{"formula": "BaRh2GaAs", "sg": "I4mm", "case": "+0.5% biaxial strain in the (100) plane", "xc": "r2SCAN", "average volume per atom [Å^3/atom]": 21.5}
{"formula": "BaPdGa", "sg": "P-6m2", "xc": "HSE06", "average volume per atom [Å^3/atom]": 27.6}
{"formula": "MgPb3Sn2Te6", "sg": "C2/m", "case": "at 4 GPa", "xc": "PET-OMAD-S (machine-learned potential)", "average volume per atom [Å^3/atom]": 28.9}
{"formula": "Zr2PdSb3", "sg": "P-4m2, No. 115", "xc": "HISS", "average volume per atom [Å^3/atom]": 22.1}
{"formula": "Sn2TiSe6", "sg": "C2/m", "xc": "vdW-DF2", "average volume per atom [Å^3/atom]": 28.3}
{"formula": "Cs2O8IBr", "sg": "I-4m2", "xc": "r2SCAN", "average volume per atom [Å^3/atom]": 21.2}
{"formula": "SnMoTe4", "sg": "Cm, No. 8", "xc": "rVV10", "average volume per atom [Å^3/atom]": 30.2}
{"formula": "BeCd4S2Se3", "sg": "Imm2", "xc": "PET-OMat-S (machine-learned potential)", "average volume per atom [Å^3/atom]": 25.5}
{"formula": "Lu2Rh2Sb", "sg": "Immm", "xc": "PBEsol", "average volume per atom [Å^3/atom]": 19.7}
{"formula": "CdZn3Se3Te", "sg": "R3m, No. 160", "xc": "r2SCAN", "average volume per atom [Å^3/atom]": 25.6}
{"formula": "KZrAsO5", "sg": "C2/c", "xc": "vdW-DF3-opt1", "average volume per atom [Å^3/atom]": 14.4}
{"formula": "Sr2LaRu3O9", "sg": "P-3m1, No. 164", "xc": "HSE06", "average volume per atom [Å^3/atom]": 12.2}
{"formula": "WO3", "sg": "P-421m", "case": "-0.75% biaxial strain in the (100) plane", "xc": "HSE06", "average volume per atom [Å^3/atom]": 13.8, "measured": "unstrained WO3 (P21/c): volume = 13.24 Å³/atom (diffraction)"}
{"formula": "VPd3", "sg": "R-3m, No. 166", "xc": "HSE06", "remark": "doubtful", "average volume per atom [Å^3/atom]": 14.9, "measured": "VPd3 (I4/mmm): volume = 14.34 Å³/atom (diffraction)"}
{"formula": "NbTi2Ru", "sg": "P4/mmm, No. 123", "xc": "r²SCAN+rVV10", "average volume per atom [Å^3/atom]": 15.9}
{"formula": "CaTlSbBr2Cl4", "sg": "C2", "case": "+3% uniaxial strain along [001]", "xc": "r2SCAN", "average volume per atom [Å^3/atom]": 34.6}